{"compound": "KNiO2", "space_group": "C2/m", "method": "r2SCAN+rVV10", "calculated band gap [eV]": 0.4}
{"compound": "ErRh2Ge2", "space_group": "I4/mmm", "method": "DFT (PBE)", "cell volume per atom [A^3/atom]": 18}
{"compound": "Au1 N1 Ti3", "space_group": "No. 63", "method": "DFT (PBEsol)", "magnetic moment per atom [μB/atom]": 0.0}
{"compound": "Ga2 Hf1 S4", "space_group": "No. 156", "method": "r2SCAN+rVV10", "formation enthalpy [eV atom⁻¹]": -1.2}
{"compound": "Li5 Mn6 N6", "space_group": "No. 12", "method": "DFT (r2SCAN)", "cell volume per atom [A^3/atom]": 11}
{"compound": "ordered Hg0.5Cd0.5Te", "space_group": "No. 65", "method": "r2SCAN+rVV10", "magnetic moment per atom [μB/atom]": 0.0}
{"compound": "Te7 Th2 Zr1", "space_group": "No. 11", "system": "no spin", "method": "r2SCAN+rVV10", "formation enthalpy [eV atom⁻¹]": -1.1}
{"compound": "Cl4 Cu3", "space_group": "No. 121", "method": "r2SCAN+rVV10", "mass density [g/cm3]": 3.89, "cohesive energy per atom [eV atom⁻¹]": 3.25, "density of states at the Fermi energy [per eV per atom]": 0.793}
{"compound": "As2 Co1 O6 Ti1", "space_group": "No. 163", "method": "r2SCAN+U", "magnetic moment per atom [μB/atom]": 0.0}
{"compound": "K3LuCl6", "space_group": "P21/c", "method": "DFT (PBE)", "mass density [g/cm3]": 2.73, "decomposition energy ΔE_d (compound minus competing phases) [meV/atom]": 15, "cohesive energy per atom [eV atom⁻¹]": 3.68}
{"compound": "Na2 Nb3 Tc3 Te6", "space_group": "No. 6", "method": "r2SCAN+rVV10", "formation enthalpy [eV atom⁻¹]": -0.6}
{"compound": "rock-salt AgCl", "method": "an optimally tuned hybrid with spin-orbit coupling", "calculated band gap [eV]": 3.6, "measured": "band gap = 3.25 eV"}
{"compound": "Hf1 Lu1 O6 Ta1", "space_group": "No. 9", "method": "hybrid DFT (HSE06)", "calculated band gap [eV]": 5.6}
{"compound": "Br3 Cs2 I1 Tl2", "space_group": "No. 166", "method": "r2SCAN+rVV10", "magnetic moment per atom [μB/atom]": 0.0}
{"compound": "C2H5S2Cl9", "space_group": "P1", "method": "r2SCAN+D3", "mass density [g/cm3]": 1.79}
{"compound": "Cu2 S3 Sn1", "space_group": "No. 21", "method": "r2SCAN+rVV10", "formation enthalpy [eV atom⁻¹]": -0.4, "measured": "Cu2 S3 Sn1 (Cc): formation enthalpy = -263.8 kJ/mol (powder, measured enthalpy of 2CuS + SnS reaction)"}
{"compound": "Cd1 Pd5 Sb1", "space_group": "No. 123", "method": "DFT (r2SCAN)", "bulk modulus K [GPa]": 144}
{"compound": "Mn1 O6 P2", "space_group": "No. 121", "method": "DFT (r2SCAN)", "cell volume per atom [A^3/atom]": 20, "measured": "Mn1 O6 P2 (C2/c): volume = 12.59 Å³/atom (diffraction)"}
{"compound": "Cs3 Cu1 O3", "space_group": "No. 12", "method": "DFT (r2SCAN)", "cell volume per atom [A^3/atom]": 23}
{"compound": "Al2 Bi3 Br7 I2 Te3", "space_group": "No. 8", "method": "r2SCAN+D4", "calculated offset of the lowest direct gap above the band gap E_g in a free-standing single layer [eV]": 0.24, "ionisation energy of a free-standing layer [eV]": 6.16, "vacuum-level shift from one side of a freestanding layer to the other [eV]": 3.03, "calculated band gap shift of the free-standing single layer relative to the bulk [eV]": -1.01, "total magnetic moment per area of an isolated single layer [μB per nm²]": 0}
{"compound": "Al1 Au3 Ca2", "space_group": "No. 194", "method": "DFT (PBE)", "magnetic moment per atom [μB/atom]": 0.0}
{"compound": "Bi1 F6 Mg1", "space_group": "No. 148", "method": "DFT (r2SCAN)", "cell volume per atom [A^3/atom]": 14}
{"compound": "Br1 F5 Fe2", "space_group": "No. 44", "method": "r2SCAN+U", "formation enthalpy [eV atom⁻¹]": -2.2}
{"compound": "BaVO3", "space_group": "I4/mcm", "method": "r2SCAN+U", "formation enthalpy [eV atom⁻¹]": -2.9}
{"compound": "Ag1 Cs1 Pt1 Te2", "space_group": "No. 10", "method": "DFT (r2SCAN)", "cell volume per atom [A^3/atom]": 32}
{"compound": "Cr1 Cs5 S4", "space_group": "No. 137", "method": "DFT (PBE)", "magnetic moment per atom [μB/atom]": 0.0}
{"compound": "Ag1 F3 Pd1", "space_group": "No. 74", "method": "hybrid DFT (HSE06)", "calculated E_g^dir [eV]": 3.41}
{"compound": "Br5 I1 Pd3", "space_group": "No. 1", "method": "HSE06+D3", "formation enthalpy [eV atom⁻¹]": -0.3}
{"compound": "MnVO4", "space_group": "I41md", "method": "DFT (r2SCAN)", "cell volume per atom [A^3/atom]": 10}
{"compound": "MgTi2O2", "space_group": "R-3m", "method": "DFT (r2SCAN)", "formation enthalpy [eV atom⁻¹]": -2.3}
{"compound": "B6 Cr1 V1 W2", "space_group": "No. 38", "system": "no spin", "method": "DFT (r2SCAN)", "formation enthalpy [eV atom⁻¹]": -0.4}
{"compound": "Al1 Cd3 Cs1 Te5", "space_group": "No. 8", "method": "DFT (r2SCAN)", "cell volume per atom [A^3/atom]": 36}